At the r²SCAN level, tetragonal zirconium hafnium oxide Zr2HfO6 (I4/mmm) (under 3 GPa pressure) shows a cell parameter a of 3.573 Å, a unit-cell parameter c of 15.16 Å, a density ρ of 7.838 g cm⁻³, a mean distance to the closest neighbouring atom of 2.185 Å, a smallest first-neighbour distance of zirconium of 2.192 Å and a distance from zirconium to the furthest atom in its first coordination sphere of 2.194 Å.
At the GGA-PBE level, M'-YTaO4 (-2% [010] uniaxial strain) shows a calculated Eg of 4.01 eV. As measured, YTaO4 (P2/c) has an optical gap of 5.1 eV (at an unstated temperature, from absorption and luminescence, on a powder).
According to DFT-LDA, orthorhombic NbWCN (Pmm2) (under biaxial strain of -4.5% in the (010) plane, other dimensions fixed) has an average DOS within approximately ±0.2 eV of the Fermi level of 0.114 states/eV per atom.
At the PW91 level, rhombohedral hafnium vanadium nitride HfV3N4 (R-3m) shows an average DOS within approximately ±0.2 eV of the Fermi level of 0.700 states/eV per atom.
At the GGA-PBEsol level, rhombohedral GaAlAsSb (R3m) (at the lattice parameters of GaAlPSb) shows a direction-averaged hole mass mh (harmonic mean) of 0.140 mₑ.
At the SevenNet-l3i5 (machine-learned potential) level, monoclinic ordered Ge0.25Si0.75O2 (C2) shows a V/N of 15.4 Å³/atom.
At the DFT-LDA level, MnMoP2 (P-6m2) (at 3 GPa) shows an average DOS within approximately ±0.4 eV of the Fermi level of 0.570 states/eV per atom and a maximum atom-resolved spin moment of 1.258 Bohr magnetons.
According to GGA-PBEsol, cubic ordered In0.75Ga0.25P (P-43m) (at the lattice parameters of In3GaAs4) has a polycrystalline longitudinal elastic wave velocity vl of 4.471 km s⁻¹, a S-wave velocity of the polycrystalline material of 2.783 km s⁻¹ and a Debye temperature derived from elastic moduli of 305.1 K.
According to HSE06@PBE, Te3Cl2 (P21/c) has a calculated Eg (direct) of 1.889 eV. In the lab, it shows a band gap of 1.52 eV.
At the r²SCAN+rVV10 level, ScPbPBr2 (P-6m2) (at 3 GPa) shows a calculated Eg (direct) of 1.124 eV.
According to PBE+D3, delafossite AgAlO2 (R-3m) (-3.6% [0001] uniaxial strain) has a calculated Eg of 1.92 eV. In the lab, unstrained AgAlO2 (3-layer polytype, R-3m) shows a band gap of 3.2 eV (powder, diffuse reflectance).
According to GGA-PBE, tetragonal BaTiO3 has a V/N of 13.4 Å³/atom. When BaTiO3 (P4mm) is measured, the volume is 12.86 Å³/atom (diffraction).
At the GGA-PBEsol level, monoclinic In2GaAsSb2 (C2) shows a cell parameter a of 6.856 Å, a cell parameter along the b axis of 13.48 Å, a unit-cell parameter c of 3.767 Å, a density ρ of 7.046 g cm⁻³ and a mean distance to the closest neighbouring atom of 2.785 Å.
According to GGA-PBE, Co (Fm-3m) has an average DOS within approximately ±0.2 eV of the Fermi level of 1.172 states/eV per atom, a Fermi velocity averaged over the Fermi surface of 3.740 10⁵ m/s, a spin polarization near EF of -73.64 %, a G_Hill of 100.6 GPa, a Young's modulus (Voigt–Reuss–Hill average) of 261.6 GPa and an elastic constant C11 of 293.5 GPa. As measured, it has a Young's modulus of 199.7 GPa (β (fcc), 298 K) and a C11 of 225 GPa (298 K). As measured, Co (P63/mmc) has a shear modulus of 76.3 GPa.
At the GGA-PBE level, cubic ZrO2 shows a direction-averaged hole mass mh (harmonic mean) of 0.712 mₑ.
According to GGA-PBEsol, Pd3Ni3GeSi2 (P-6) (+1.5% biaxial strain in the (0001) plane) has a calculated Eg of 0.00 eV.
According to GGA-PBEsol, a sheet of SnGeBi4Te8 has a cell parameter a of 4.325 Å, a cell parameter along the b axis of 7.513 Å, a mean distance to the closest neighbouring atom of 3.021 Å, a distance between the outermost atomic planes of 11.07 Å, a smallest first-neighbour distance of tellurium of 2.990 Å and a distance from tellurium to the furthest atom in its first coordination sphere of 3.274 Å.
According to GGA-PBEsol, tetragonal scandium lead tantalum oxide ScPb2TaO6 (P4/mmm) has a V/N of 13.3 Å³/atom.
At the GGA-PBE level, Mn4SiGe3 (R3) (+1.5% biaxial strain in the (11-20) plane) shows a unit-cell parameter c of 8.211 Å, a density ρ of 7.269 g cm⁻³, a mean distance to the closest neighbouring atom of 2.405 Å, a smallest first-neighbour distance of germanium of 2.406 Å, a distance from germanium to the furthest atom in its first coordination sphere of 2.981 Å and an out-of-plane strain ε⊥ for the (11-20) orientation of -1.042 %.
According to PBEsol+U, TiSiO4 (P21/c) has a calculated Eg of 1.74 eV.
At the HSE06@PBE level, alpha-Na2CO3 (under biaxial strain of +4.5% in the (0001) plane, other dimensions fixed) shows a calculated Eg of 4.73 eV.
At the GGA-PBE level, layered α-LiAlO2 shows a lowest q = 0 optical phonon frequency ν_opt (minus sign if imaginary) of 230.8 cm^-1 and a mean clamped-ion dielectric constant of 3.101.
At the GGA-PBE level, orthorhombic Nb-W-Zn compound Nb3W3Zn4 (Amm2) shows an average DOS within approximately ±0.2 eV of the Fermi level of 0.395 states/eV per atom.
At the WC level, HfTiO4 (I41/amd) (remark: doubtful: it includes the strain energy of another functional's geometry) shows a formation energy per atom of -3.23 eV/atom. Experimentally, HfTiO4 (orthorhombic alpha-PbO2 type, disordered, Pbcn) has a formation enthalpy of -2034 kJ/mol (powder, 298 K, oxide-melt solution calorimetry with tabulated oxide enthalpies).